DFT results

According to r²SCAN, a (011) slab of Re2Nb3TiB4 [Cmcm] has a surface energy of 3.50 J/m². According to r²SCAN, TiNiBi4PbBaSi12O36 [P312] has a net magnetic moment of 0.00 μB per atom. At the r²SCAN level, Co2FeAl [P4/mmm] shows a formation energy of -0.36 eV per atom. As measured, Co2FeAl (alloy, Pm-3m) has a formation enthalpy of -90 kJ/mol (298 K, high-temperature direct synthesis calorimetry). At the r²SCAN level, GaSc3O6 [R-3] shows a volume of 11.4 Å³ per atom.